First-principles data

When Cd2ZnSeTe2 (P3m1) is calculated with PBEsol, the volume is 30 Å³ per atom.
When Nb3In (Pm-3n) (at 6 GPa) is calculated with PBEsol, the volume is 18 Å³ per atom. When Nb3In (Pm-3n) at ambient pressure is measured, the volume is 18.64 Å³/atom (diffraction).
We ran HSE06 on TiMnCoSn (F-43m) (+1.5% biaxial strain in the (001) plane) and found that its volume is 14 Å³ per atom.
When PNO (I212121) is calculated with PBEsol, the volume is 13 Å³ per atom.
We ran MACE-MPA-0 (machine-learned potential) on MgPbCdSnTe4 (P2/m) and found that its volume is 31 Å³ per atom.
When Ir2MgAl (P4/mmm) is calculated with r2SCAN, the volume is 14 Å³ per atom.
When ScCoNi2B2 (Cccm) is calculated with r2SCAN, the volume is 10 Å³ per atom.
When PdSe6Br2 (P-1) is calculated with r2SCAN+rVV10, the volume is 27 Å³ per atom.
When Rb2ZrCl2Br4 (C2/m) is calculated with r2SCAN, the volume is 33 Å³ per atom.
When ordered Hf0.5Ti0.5Ir (Imma) is calculated with r2SCAN+SOC, the volume is 16 Å³ per atom.
When Sr2AuAs (Fm-3m) is calculated with MS0, the volume is 28 Å³ per atom.
When Au2ZnSb (R3m) is calculated with r2SCAN, the volume is 21 Å³ per atom.
We ran HSE06 on VNbGe4 (C2/m) and found that its volume is 15 Å³ per atom.
We ran MACE-MPA-0 (machine-learned potential) on MgSc2InN (P4/mmm) and found that its volume is 17 Å³ per atom.
When ScIr2In (P4/mmm) is calculated with TPSS, the volume is 17 Å³ per atom.
When Y3IrPd2Al3 (P-62m) is calculated with r2SCAN, the volume is 20 Å³ per atom.
We ran AM05 on ordered Ba0.8Sr0.2O (I4/m) and found that its volume is 20 Å³ per atom.
We ran PET-MAD-S 1.6 (machine-learned potential) on CuAuZnSiSe4 (I-4) and found that its volume is 22 Å³ per atom.
When MoAl5 (P-62m) is calculated with HSE06, the volume is 15 Å³ per atom. As measured, MoAl5 (R-3c) has a volume of 15.47 Å³/atom (diffraction).
We ran HSE06 on Ca2PdAu (Fm-3m) and found that its volume is 23 Å³ per atom.
We ran LDA on Si4C3Ge (P-43m) (-3% equibiaxial strain in (001)) and found that its volume is 12 Å³ per atom.
When LiCdPTe4 (I-4) (-2.4% uniaxial strain along [110]) is calculated with HSE06, the volume is 34 Å³ per atom.
We ran PET-MAD-S 1.6 (machine-learned potential) on RuPb2 (I4/mcm) (at a pressure of 1.5 GPa) and found that its volume is 22 Å³ per atom.
We ran PBEsol on MnNi2SnN (P4/mmm) and found that its volume is 11 Å³ per atom.
When BaCrF6 (R-3m) (at a pressure of 12 GPa) is calculated with WC, the volume is 12 Å³ per atom. Experiment gives BaCrF6 (R-3m) at ambient pressure a volume of 13.83 Å³/atom (diffraction).
When ordered Ta4Al0.5Ga0.5Ge (P422) (-1.2% equibiaxial strain in (001)) is calculated with r2SCAN+SOC, the volume is 17 Å³ per atom.
We ran PET-MAD-S 1.6 (machine-learned potential) on Cs2AcLaS4 (P2/m) and found that its volume is 33 Å³ per atom.
When MgAs2 (I4122) is calculated with optB86b-vdW, the volume is 24 Å³ per atom.
We ran r2SCAN on ordered Mg0.5Cd0.5SnO3 (Pm) and found that its volume is 14 Å³ per atom.
When IrIn2 (C2/m) (+3% biaxial strain in the (001) plane) is calculated with MACE-MPA-0 (machine-learned potential), the volume is 21 Å³ per atom.
We ran r2SCAN+rVV10 on NiAs-type chromium(II) selenide (P63/mmc) (remark: not the ground state) and found that its volume is 19 Å³ per atom. As measured, it has a volume of 17.69 Å³/atom (diffraction).
When Ta6O (C2/m) (+2.4% equibiaxial strain in (001)) is calculated with BEEF-vdW, the volume is 17 Å³ per atom.